First-principles data

We ran SevenNet-0 (machine-learned potential) on TaCr₂Co₅ (Cmmm, orthorhombic) and found that its volume per atom is 12 Å³ per atom. When NiAgGa₄ (P4/mmm, tetragonal) (uniaxial strain ε = -1% along [001]) is calculated with r²SCAN, the volume per atom is 17 Å³ per atom. When BeFe₂Si (P4/mmm, tetragonal) is calculated with LDA, the volume per atom is 9 Å³ per atom. Experiment gives unstrained V (Im-3m) a volume of 13.72 Å³/atom (diffraction). We ran MACE-MPA-0 (machine-learned potential) on V (Im-3m) (+2.25% uniaxial strain along [111]) and found that its volume per atom is 13 Å³ per atom.